DFT results

* UNa2F8 in I4/mmm, tetragonal: DFT (r2SCAN) (remark: has imaginary modes; without LO-TO splitting) highest zone-center phonon frequency 576 cm⁻¹
* WMn2B4 in Immm: DFT (r2SCAN) (remark: without LO-TO splitting) highest zone-center phonon frequency 816 cm⁻¹
* Cu2SiO3 in Imm2: DFT (r2SCAN) (remark: has imaginary modes; without LO-TO splitting) highest zone-center phonon frequency 928 cm⁻¹
* Sc5AgS8 in F-43m, cubic: DFT (r2SCAN) (remark: without LO-TO splitting) highest zone-center phonon frequency 374 cm⁻¹
* MgCa5Te6 in C2/m, monoclinic: r²SCAN+rVV10 (remark: without LO-TO splitting) highest zone-center phonon frequency 234 cm⁻¹
* BeLaH5 in Imm2, orthorhombic: DFT (r2SCAN) (remark: has imaginary modes; without LO-TO splitting) highest zone-center phonon frequency 1513 cm⁻¹
* Ga2Te5 in Cmc21: r²SCAN+rVV10 (remark: without LO-TO splitting) highest zone-center phonon frequency 250 cm⁻¹
* β-gallium(II) selenide: r²SCAN+rVV10 (remark: without LO-TO splitting) highest zone-center phonon frequency 310 cm⁻¹ [experimental value: highest zone-centre phonon 306.4 cm⁻¹ (hexagonal layered (beta), single crystal, Raman scattering)]
* pure-silica zeolite A (silicon dioxide): DFT (r2SCAN) (remark: has imaginary modes; without LO-TO splitting) highest zone-center phonon frequency 1260 cm⁻¹ [experimental value: SiO2 (rutile (stishovite), P42/mnm): highest zone-centre phonon 967 cm⁻¹ (Raman scattering)]
* CoLa2Ba2Te2O12 in R-3, rhombohedral: r²SCAN+U (remark: without LO-TO splitting) highest zone-center phonon frequency 715 cm⁻¹
* T′-Pr2CuO4 in I4/mmm: DFT (r2SCAN) (remark: without LO-TO splitting) highest zone-center phonon frequency 507 cm⁻¹ [experimental value: highest zone-centre phonon 505 cm⁻¹ (T' structure, body-centred tetragonal, 300 K, infrared reflectance)]
* molybdenum sulfide selenide in P-3m1, trigonal: r²SCAN+rVV10 (remark: without LO-TO splitting) highest zone-center phonon frequency 445 cm⁻¹ [experimental value: MoSeS (Janus 2H-type monolayer, P3m1): highest zone-centre phonon 441 cm⁻¹ (monolayer, 298 K, Raman)]
* NiSn(BO3)2 in R-3: r²SCAN+U (remark: without LO-TO splitting) highest zone-center phonon frequency 1249 cm⁻¹
* nickel carbodiimide in P63/mmc, hexagonal: DFT (r2SCAN) (remark: without LO-TO splitting) highest zone-center phonon frequency 2141 cm⁻¹ [experimental value: highest zone-centre phonon 2040 cm⁻¹ (powder, infrared absorption in KBr)]
* AgZn3C4O12 in C2, monoclinic: DFT (r2SCAN) (remark: without LO-TO splitting) highest zone-center phonon frequency 1507 cm⁻¹
* Zn4V2O9 in P21: DFT (r2SCAN) (remark: without LO-TO splitting) highest zone-center phonon frequency 971 cm⁻¹